First-principles data

At the DFT (PBEsol) level, H₄PbNCl₃ (R3) shows a stiffness matrix element C33 of 40.61 GPa, a stiffness matrix element C44 of 9.38 GPa, a Poisson's ratio νH in the Hill approximation of 0.395, a vL (polycrystal) of 3.401 km s⁻¹, a shear sound speed (polycrystalline) of 1.417 km s⁻¹ and a Debye temperature derived from elastic moduli of 179.2 K. According to hybrid DFT (HSE06), ScTi2B6 (P6/mmm) has a heat of formation of -1.08 eV per atom. At the DFT (PBEsol) level, a 2D form of ferrous chloride (FeCl₂) shows a density of states within about 0.2 eV of the Fermi energy of 0.710 states/eV per atom, a spin polarisation of the electronic states near the Fermi level of -100 % and a max. atomic spin moment ms of 3.415 μB. At the r2SCAN+D3(BJ) level, InGa7Se7S (P3m1) (at 6 GPa) shows an electron effective mass of 0.34 m₀. At the DFT (r2SCAN) level, TiPtNiCd (I-4m2) (on the lattice of TiPtNiZn) shows an average distance from each atom to its closest neighbor of 2.654 Å and a mean distance d_avg of the 12 nearest atoms from the Cd site of 2.678 Å. Measurements on C34H20F4O2 (P-1) at ambient pressure find a volume of 10.09 Å³/atom (93 K, diffraction). At the HSE06+D3(BJ) level, C34H20F4O2 (P-1) (at 1.5 GPa) shows an atomic volume of 9.1 Å^3/atom. According to hybrid DFT (HSE06), SiGe₃N₄O₂ (P1) (+4.5% biaxial strain parallel to (001), zero out-of-plane strain) has a calculated lowest direct bandgap of 4.079 eV and an average of the two in-plane principal stresses (tension taken as positive) of 12.81 GPa. At the DFT (PBEsol) level, Sr₂Mo₂CP₂ (C2/m) shows an atomic volume of 19.4 Å^3/atom. According to HSE06+D3, C₁₀H₃₄N₄Na₂O₂₂P₄ (P1̄) (remark: doubtful: the cell isn't fully relaxed) has a calculated bandgap energy of 5.66 eV. According to PBEsol+DMFT, manganese distannide (MnSn₂) (I4/mcm) (+2.4% [001] uniaxial strain, lateral dimensions fixed) has a largest lasting magnetic moment of any d shell in the paramagnetic regime of 2.306 μB and a maximum instantaneous local moment of a d shell of 2.837 μB. According to hybrid DFT (HSE06), LiZnBN2 (I-4m2) has a heat of formation of -0.64 eV per atom. At the DFT (LDA) level, Pt₂Cu₃Au₃ (P2/m) (53% unlike-species pairs, P2/m ordering) shows a density of states within about 0.2 eV of the Fermi energy of 0.395 states/eV per atom. At the DFT (r2SCAN) level, Ru₂AgCu₄ (R3m) (+0.75% (0001) biaxial strain) shows an atomic volume of 13.2 Å^3/atom. At the mBEEF level, HfZrV₆Ge₄ (Amm2) (+2.4% biaxial strain parallel to (001), zero out-of-plane strain) (remark: doubtful: the average over energy may be far from the value at the Fermi level itself, and can even change the other way) shows a density of states within about 0.4 eV of the Fermi energy of 0.531 states/eV per atom. At the r2SCAN+D3(BJ) level, CaO4 (P2/m) shows a density of states within about 0.2 eV of the Fermi energy of 0.882 states/eV per atom. According to DFT (PBEsol), Ca₄Sn₂S₃O₅ (Pm) (remark: doubtful) has a reciprocal of the direction-averaged inverse hole effective mass of 0.778 m₀. According to r2SCAN+rVV10, Ta₂Ni₂GeSi (Pmc2₁) has an atomic volume of 13.5 Å^3/atom. According to mBEEF, Ba₂CoB₂O₆ (R3̄m) has a spin polarisation of the electronic states near the Fermi level of -100 % and a max. atomic spin moment ms of 2.665 μB. At the vdW-DF-cx level, Y2Co3RhB4C2 (C222) (remark: doubtful: the average over energy may be far from the value at the Fermi level itself, and can even change the other way) shows a density of states within about 0.4 eV of the Fermi energy of 0.711 states/eV per atom. According to DFT (PBEsol), MnAlBSnO₆ (R3) has an atomic volume of 10.3 Å^3/atom. At the PET-OMAD-S (machine-learned potential) level, YAu₄Li₂ (I4/mmm) (remark: without LO-TO splitting) shows a highest optical phonon frequency at Γ of 440 1/cm. According to DFT (PBEsol), Sc2MnNiO6 (P21/c) has a heat of formation of -2.51 eV per atom. In the lab, C6H4Br2S (P21/c) shows a volume of 14.62 Å³/atom (173 K, diffraction). At the HSE06+D3 level, C₆H₄Br₂S (P2₁/c) shows an atomic volume of 15.0 Å^3/atom. According to rVV10, POF (P2₁) (under uniaxial strain of +3.6% in the [001] direction) has an atomic volume of 16.1 Å^3/atom. At the optPBE-vdW level, WTiMo2Te8 (Imm2) (+2.4% uniaxial strain along [010], other dimensions held) shows a density of states within about 0.4 eV of the Fermi energy of 0.488 states/eV per atom. According to SevenNet-l3i5 (machine-learned potential), BaIn₄O₇ (Pmmn) has an atomic volume of 16.8 Å^3/atom. According to hybrid DFT (HSE06), TiSeO (P3₁) has a calculated lowest direct bandgap of 2.285 eV. At the hybrid DFT (HSE06) level, TiTa (Pmmn) shows a density of states within about 0.2 eV of the Fermi energy of 0.789 states/eV per atom, a G_Hill of 59.54 GPa, a Hill Young's modulus EH of 158.8 GPa, a Poisson's ratio νH in the Hill approximation of 0.334, a vL (polycrystal) of 4.714 km s⁻¹ and a shear sound speed (polycrystalline) of 2.355 km s⁻¹. According to HSE06@PBE, W₂Mo₂Se₃Te₅ (P3m1) (-1.5% (0001) biaxial strain) has a calculated lowest direct bandgap of 1.396 eV. According to vdW-DF2, V₂S₃Se (P3m1) has a magnetization M of 0.31 μ_B/atom. According to DFT (PBEsol), Mn₅Rh (Cmmm) has a bulk elastic modulus of 180 GPa. At the DFT (r2SCAN) level, MgAu₂Ga (Fm3̄m) (+2.4% (001) biaxial strain) shows a density of states within about 0.2 eV of the Fermi energy of 0.270 states/eV per atom.